DFT results

Calculations on Br3Ca3Sb (space group Pm-3m) with DD-RSH-CAM yield a theoretical band gap of 3.20 eV.
With r²SCAN, we obtain for HfO3Zn (space group R-3) a ρ_calc of 8.407 g cm⁻³, a mean nearest-neighbour distance of 2.032 angstrom, an a-axis length of 5.334 angstrom and an average Hf-site bond length (6 nearest neighbors) of 2.094 angstrom.
Calculations on Al2GaN3 (space group P3m1) (external pressure of 3 GPa) with GLLB-SC yield a theoretical band gap of 4.96 eV. When Al2GaN3 (alloy, P63mc) is measured, the band gap is 4.87 eV (film, optical transmittance and reflectance).
With PET-OMat-S (machine-learned potential), we obtain for Lu3SeP2 (space group Immm) (remark: without LO-TO splitting) a maximum zone-center phonon frequency (no LO-TO splitting) of 310 1/cm.
With GGA-PBEsol, we obtain for KMg4PAs2 (space group P4/mmm) (remark: doubtful) a static k value of 17.0.
Calculations on AgNi5 (space group Pmmm) with HSEsol (remark: doubtful: the cell isn't fully relaxed) yield an electronic DOS in a window of about ±0.2 eV centered on the Fermi energy of 0.281 states/eV per atom, a spin polarisation in the vicinity of the Fermi level of -24.57 % and a maximum spin magnetic moment on a single atom of 0.932 Bohr magnetons.
With GGA-PBEsol, we obtain for Hf2MgZr (space group P4mm) a theoretical band gap of 0.00 eV.
With GGA-PBEsol, we obtain for AlGaPSb (space group Pmm2) (ε_biax = +3% in the (010) plane) (remark: doubtful: it relaxed to a cell whose proportions differ from the given one's by over 8%) a lowest Γ-point phonon frequency excluding acoustic modes (imaginary reported as negative) of 75.88 1/cm, an average lattice thermal conductivity at 300 K of 20.65 W/mK and an average κ_L at 300 K (isotopically pure) of 21.15 W/mK.
Calculations on S4Se2Ti2Zr (space group P3m1) with optPBE-vdW yield a formation energy per atom of -1.43 eV/atom.
With optB88-vdW, we obtain for CdN2Si (space group I-42d) (+2.4% biaxial strain in (001), no Poisson relaxation) a strain energy E_s of 16.22 meV atom⁻¹ and a mean in-plane stress σ_∥ (positive = tensile) of 8.457 GPa.
Calculations on As2Mg (space group P21/m) with r²SCAN yield a ρ_calc of 4.400 g cm⁻³, a mean nearest-neighbour distance of 2.577 angstrom, an a-axis length of 4.282 angstrom, a cell parameter along the b axis of 3.829 angstrom, a c of 8.180 angstrom and a ∠(a, c) of the conventional cell of 101.5 degrees.
Calculations on ORa4S3 (space group C2/m) with HSE yield a mean atomic volume of 31.8 Å³/atom.
With GGA-PBEsol, we obtain for TiAl2Si (space group I4/mmm) a C13 of 48.13 GPa, a C33 of 241.3 GPa, a C44 of 84.04 GPa, an unscreened plasma energy averaged over polarisation directions of 3.701 eV, an unscreened plasma energy in the basal plane of 3.611 eV and an intraband plasma energy for polarisation parallel to the c axis of 3.877 eV.
With r²SCAN, we obtain for Ba4C3F (space group Pm-3m) (with the lattice vectors of Ba4O3F) a mean nearest-neighbour distance of 2.764 angstrom and an average C-site bond length (6 nearest neighbors) of 2.764 angstrom.
With SCAN+rVV10, we obtain for L12 InPt3 an electronic DOS in a window of about ±0.2 eV centered on the Fermi energy of 0.656 states/eV per atom and a Fermi-surface average of v_F of 4.175 10⁵ m/s.
Calculations on Mn2Sb2Sr (space group P-3m1) with r²SCAN (remark: not the ground state; doubtful: it relaxed to a cell whose proportions differ from the given one's by over 8%) yield an electronic DOS in a window of about ±0.2 eV centered on the Fermi energy of 0.235 states/eV per atom, a spin polarisation in the vicinity of the Fermi level of -58.51 % and a maximum spin magnetic moment on a single atom of 4.584 Bohr magnetons.
With r²SCAN, we obtain for HfInMg2 (space group P4/mmm) an a-axis length of 4.326 angstrom, a c of 4.492 angstrom, a ρ_calc of 6.754 g cm⁻³ and a mean nearest-neighbour distance of 3.059 angstrom.
Calculations on CK4N4Si (space group C2/m) with r2SCAN+D4 yield an ε_∞ (isotropic average) of 2.872 and a n_avg (long-wavelength limit, mean over directions) of 1.695.
With MS-B86bl, we obtain for Ca122 (space group P-3m1) (remark: not the ground state) a mean atomic volume of 19.0 Å³/atom.
Calculations on IrLiSe2 (space group R-3m) (ε_biax = +3% in the (11-20) plane) with GGA-PBEsol yield a mean atomic volume of 18.9 Å³/atom.
With GGA-PBEsol, we obtain for NiOZr3 (space group Cmcm) a mean atomic volume of 15.6 Å³/atom.
With HSE, we obtain for CSi3 (space group P-6m2) an electronic DOS in a window of about ±0.2 eV centered on the Fermi energy of 0.088 states/eV per atom.
Calculations on ReIr5 (space group Cmmm) (+3% biaxial strain in the (001) plane, other dimensions held) with HSEsol yield an electronic DOS in a window of about ±0.2 eV centered on the Fermi energy of 0.597 states/eV per atom, a strain energy E_s of 69.99 meV atom⁻¹ and a mean in-plane stress σ_∥ (positive = tensile) of 24.90 GPa.
With HSE, we obtain for zirconium dialuminide (space group P6/mmm) (ε_[1-100] = -3%, uniaxial) a theoretical band gap of 0.00 eV. As measured, unstrained ZrAl2 (P63/mmc) has a band gap of 0 eV (a metal, no gap).